First-principles data

[DFT (LDA)] PtCu3As2 [P-4m2], +4.5% [001]/[110] shear strain: average nearest-neighbour interatomic distance = 2.435 Å, distance from copper to the closest atom in its first coordination shell = 2.369 Å, maximum first-shell bond length around copper = 2.746 Å
[DFT-PBEsol] MnFe2 [P-3m1], -2% biaxial strain in the (0001) plane: net magnetization = 1.63 Bohr magnetons per atom
[DFT (r2SCAN)] Hf5TaCN5 [P3m1], under an applied pressure of 8 GPa: volume per atom = 11.3 Å³ per atom
[DFT-PBE] MnFeCoPd [Amm2], +1.5% isotropic strain within the (001) plane: lattice constant a = 4.242 Å, b-axis length = 6.081 Å, c lattice constant = 8.374 Å, mass per unit volume = 8.491 g/cm^3, average nearest-neighbour interatomic distance = 2.534 Å, distance from manganese to the closest atom in its first coordination shell = 2.551 Å
[DFT-PBEsol] Li3Mg3Ag2 [Amm2]: theoretical band gap = 0.00 eV
[DFT-PBE] TiNbO4 [Pca21], -3.6% biaxial strain in the (100) plane: maximum first-shell bond length around titanium = 2.155 Å, lattice strain perpendicular to the (100) planes = 4.178 %
[AM05] rock-salt NbC [Fm-3m]: K0 = 323 GPa [expt.: bulk modulus 296 GPa]
[SCAN] CdHgSSe [R3m] (remark: doubtful: the gap is so narrow that the bands may be crossed or inverted): theoretical smallest direct gap = 0.102 eV
[MACE-MPA-0 (machine-learned potential)] LiLaSb2O7 [I-4m2]: arithmetic mean of the Voigt and Reuss shear moduli = 33.48 GPa, Young's modulus E in the Hill approximation = 85.97 GPa, elastic modulus C11 = 185.8 GPa, elastic modulus C12 = 10.69 GPa, elastic modulus C13 = 41.41 GPa, elastic modulus C33 = 74.32 GPa
[GW (G₀W₀@LDA)] HfSSe [P3m1]: theoretical band gap = 1.11 eV
[SevenNet-0 (machine-learned potential)] AuPb2Ge2 [Aea2]: arithmetic mean of the Voigt and Reuss shear moduli = 6.12 GPa, Young's modulus E in the Hill approximation = 17.62 GPa
[DFT (LDA)] Ti4VCrC4 [C2/m]: volume per atom = 10.6 Å³ per atom
[PET-OMat-S (machine-learned potential)] AlBiFe2O6 [R3], +1.5% uniaxial strain along [0001]: E_strain = 1.325 meV/atom, uniaxial stress σ (positive in tension) = 2.451 GPa
[PBE+D3(BJ)] LuScCl6 [R3] (remark: doubtful): electron band mass = 4.44 m₀
[B3PW91] diamond cubic Si: theoretical smallest direct gap = 3.736 eV [expt.: smallest direct gap 3.4 eV (300 K)]
[vdW-DF-cx] Si4GeC3 [P-43m] (remark: doubtful): mean density of states in a window of roughly ±0.2 eV centred on EF = 0.110 states/eV per atom
[PBE+U] V3MoCu2O8 [C2/m]: net magnetization = 0.07 Bohr magnetons per atom
[DFT-PBEsol] LiTiTe2 [P-3m1]: net magnetization = 0.10 Bohr magnetons per atom
[DFT (r2SCAN)] anti-Ruddlesden-Popper Sr4Sb2O: E_f = -1.83 eV atom⁻¹
[DFT-PBE] rutile FeF2 [P42/mnm] (remark: not the ground state): maximum local spin moment = 3.577 μB [expt.: ordered moment 4.05 μB (for Fe, at a low temperature)]
[SevenNet-0 (machine-learned potential)] Mg5Sn2O7 [C2/m]: E_f = -2.16 eV atom⁻¹
[DFT-PBE] W3MoO12 [P4], +0.75% isotropic strain within the (001) plane: E_strain = 0.465 meV/atom, half-trace of the in-plane stress tensor (compression negative) = 0.685 GPa
[DFT-PBE] TaMo2Cu2Al6 [Cm]: distance from molybdenum to the closest atom in its first coordination shell = 2.624 Å, maximum first-shell bond length around molybdenum = 2.947 Å
[DFT (LDA)] TiO2 [P6222]: ΔE (vs. P3121 phase) = 0.04 meV/atom
[DFT-PBE] IrPt2PdSi4 [Pm], -1.5% uniaxial strain along [001]: lattice constant a = 5.570 Å, b-axis length = 3.613 Å, c lattice constant = 5.947 Å, mass per unit volume = 11.12 g/cm^3, average nearest-neighbour interatomic distance = 2.423 Å, distance from iridium to the closest atom in its first coordination shell = 2.413 Å
[DFT-PBEsol] Li2InMg [Fm-3m], under an applied pressure of 2 GPa: volume per atom = 17.2 Å³ per atom
[DFT (r2SCAN)] Ni [Fm-3m]: elastic modulus C12 = 171.1 GPa, elastic modulus C44 = 142.2 GPa, maximum local spin moment = 0.752 μB, Hill-averaged Poisson ratio = 0.291, aggregate compressional wave velocity VP = 6.194 km s⁻¹, transverse sound velocity vt of the polycrystalline aggregate = 3.364 km s⁻¹ [expt.: C12 150 GPa (fcc, single crystal), C44 124.2 GPa (single crystal, 300 K), ordered moment 0.6 μB (for Ni, reduced to saturation at 0 K), Poisson's ratio 0.31 (293 K), longitudinal speed of sound 5.6 km/s (approximate), transverse speed of sound 3.13 km/s]
[DFT-PBEsol] MnZnO2 [P3m1] (remark: not the ground state): E_f = -1.34 eV atom⁻¹
[MACE-MPA-0 (machine-learned potential)] α-ZrSi [Pnma]: volume per atom = 17.6 Å³ per atom [expt.: volume 17.41 Å³/atom (diffraction)]
[vdW-DF-cx] ScTaGe4 [F222]: theoretical band gap = 0.00 eV
[DFT-PBE] WMoO6 [P4/n] (remark: doubtful): mh* (harmonic average over directions) = 3.084 m₀
[DFT-PBE] Ir3Te5Se [Cm], +1.6% biaxial (010) strain at constant perpendicular cell length: theoretical band gap = 0.00 eV